DFT results

* Rb3Sb7 (space group P6_3): r²SCAN volume 47.8 Å³ per atom
* GaAlTe2 (space group Pmn2_1): r²SCAN volume 33.0 Å³ per atom
* NiTiWO6 (space group P312): r²SCAN+U volume 10.8 Å³ per atom
* CsKHgCl4 (space group Ama2): r²SCAN+rVV10 volume 34.3 Å³ per atom
* pyrite-type RhO2: r²SCAN volume 9.5 Å³ per atom
* CsMn2Au4Zn2 (space group C2/m): r²SCAN volume 22.1 Å³ per atom
* Cs3CuCoO4 (space group P-1): r²SCAN volume 23.6 Å³ per atom
* Co3Sb4O6F6 (space group I-43m): r²SCAN volume 14.4 Å³ per atom [measured: volume 14.38 Å³/atom (293 K, diffraction)]
* Nb5NiAuAl (space group Fmmm): r²SCAN volume 16.8 Å³ per atom
* LaRuSi (space group P4/nmm): r²SCAN volume 21.6 Å³ per atom [measured: volume 20.92 Å³/atom (diffraction)]
* InAlS3 (space group R3m): r²SCAN+rVV10 volume 21.8 Å³ per atom
* UAl4 (space group Imma): r²SCAN volume 19.0 Å³ per atom
* BaCoO2 (space group P3_121): PBE volume 16.7 Å³ per atom [measured: volume 16.62 Å³/atom (diffraction)]
* marcasite-type RuTe2: r²SCAN+rVV10 volume 22.9 Å³ per atom [measured: volume 22.66 Å³/atom (diffraction)]
* FeNb2O6 (space group P42/mnm): PBE volume 11.7 Å³ per atom [measured: FeNb2O6 (Pbcn): volume 11.47 Å³/atom (diffraction)]
* CuInF6 (space group P42nm): HSE06 volume 13.4 Å³ per atom